We ran r2SCAN meta-GGA on In2GaAlO6 (space group R3) and found that its CBM effective mass is 0.25 m_e. When a sheet of WMoS4 (on the lattice of WMoSe4) is calculated with DFT (PBEsol), the computed smallest valence-to-conduction band gap at the same k-point is 1.313 eV. When ordered ZnS0.6Se0.4 (space group R3m) (+1.5% shear strain between [0001] and [1-100]) is calculated with DFT (PBEsol), the CBM effective mass is 0.14 m_e. We ran r2SCAN meta-GGA on cubic perovskite PbZrO3 and found that its computed band gap is 2.8 eV. We ran GFN1-xTB (tight binding) on Ga4Al2SbPAs4 (space group C2) and found that its volume per atom is 24 Å³/atom. We ran PET-MAD-S 1.6+D3(BJ) (machine-learned potential) on cubic double perovskite Ba2YNbO6 and found that its volume per atom is 15 Å³/atom. In experiments on Ba2YNbO6 (Fm-3m), the volume is 14.99 Å³/atom (diffraction). We ran DFT (PBE) on NaAuHg (space group P-6m2) and found that its formation energy per atom is -0.3 eV per atom. We ran PET-MAD-S 1.6 (machine-learned potential) on ordered MgS0.2Te0.8 (space group I4/mmm) and found that its formation energy per atom is -1.1 eV per atom. We ran PET-OMat-S (machine-learned potential) on BaZn2B2 (space group I4/mmm) and found that its lowest zone-center optical phonon frequency (negative if imaginary) is 92.88 cm⁻¹. We ran MACE-MPA-0 (machine-learned potential) on In3Li5O4 (space group C2/m) and found that its lowest zone-center optical phonon frequency (negative if imaginary) is -235.8 cm⁻¹. We ran DFT (PBE) on a two-dimensional crystal of SnO2 (+1% uniaxial strain in its plane, at right angles to a shortest lattice vector) and found that its computed band gap is 2.5 eV. When WTaS2Te2 (space group Pm) is calculated with PBE+D3(BJ), the theoretical density is 8.516 g/cm^3, the avg. NN distance r_NN is 2.544 Å, the length of lattice vector a is 5.940 Å, the length of lattice vector b is 3.369 Å, the lattice constant c is 13.40 Å and the cell angle beta (conventional cell) is 95.86 degrees.